Crystal; Symmetry; System; expt.; Functional; Remark; Result
AgAlS2; Pna21; +3% uniaxial strain along [001], other dimensions held; -; GGA-PBEsol; doubtful; harmonic average of the effective mass of holes over crystal directions 0.722 m₀
Rb4NaInLi2Te4; No. 121; -; -; PET-OMat-S (machine-learned potential); -; "elastic constant C11 27.40 GPa; elastic constant C12 8.20 GPa; elastic constant C13 12.15 GPa; elastic constant C33 22.81 GPa; elastic constant C44 4.55 GPa"
Ni3In4Sn; P4mm; -; -; r²SCAN; -; average volume per atom 18.1 Å³/atom
CoIn3; P42/mnm; -; -; GGA-PBEsol; doubtful: the average over energy may be far from the value at the Fermi level itself, and can even change the other way; density of electronic states g(E) within roughly 0.4 eV on either side of the Fermi level 0.430 states/eV per atom
Sc5Ag4Tl; No. 123; -; -; PET-OMat-S (machine-learned potential); -; B_0 74 GPa
copper germanium telluride; No. 8; Imm2 order; -; GGA-PBEsol; -; theoretical band gap 0.00 eV
CrV2WN4; P-6m2; P-6m2 order with 9% unlike pairs; -; SevenNet-0 (machine-learned potential); -; relative energy vs. the P-6m2 ordering with 18% heteroatomic pairs -45.13 meV/atom
Zn2In2S2Se3; No. 164; -; -; PET-MAD-S 1.6+D3(BJ) (machine-learned potential); without LO-TO splitting; top zone-centre optical mode 378 cm⁻¹
Mg2ZrCu; Cmcm; -; -; r²SCAN; -; average volume per atom 19.1 Å³/atom
magnesium metagermanate; No. 148; R-3 order with 62% unlike pairs; MgGeO3 (Pbca): optical gap = 5.68 eV (polycrystal, 295 K, diffuse reflectance); HSE; -; theoretical band gap 3.12 eV
TaNiB2; Pnma; -; -; GGA-PBE; -; highest spin moment of any atom 0.000 Bohr magnetons
zinc-blende MgSe; F-43m; +3% biaxial strain in the (001) plane, other dimensions held; unstrained MgSe (rock salt, Fm-3m): refractive index = 2.44 (at 589 nm); DSH; -; "photon energy at which the absorption coefficient reaches 10 μm⁻¹ 5.036 eV; reflectivity at 589 nm 11.74 %; optical constant n at 589 nm 2.042; extinction coefficient at 589 nm 0.000; optical constant n at 193 nm 3.118; extinction coefficient at 193 nm 1.087"
Al6N5P; No. 146; -; -; GGA-PBEsol; -; "harmonic average of the effective mass of holes over crystal directions 0.867 m₀; Hill-averaged shear modulus G_H 92.75 GPa; modulus of elasticity (Hill average) 234.9 GPa; elastic constant C11 310.5 GPa; elastic constant C12 119.5 GPa"
Au3VSSe3; No. 160; -; -; HSE; -; "theoretical minimum direct band gap 1.580 eV; Hill-averaged shear modulus G_H 15.92 GPa; modulus of elasticity (Hill average) 41.25 GPa; elastic constant C11 52.70 GPa; elastic constant C12 21.57 GPa; elastic constant C13 24.92 GPa"
Mo5Fe3Ni2; Cm; at 10 GPa; -; GGA-PBEsol; -; magnetic moment per atom 0.08 μB/atom
Ca4N2HCl; R-3m; -; -; GGA-PBEsol; -; average volume per atom 17.1 Å³/atom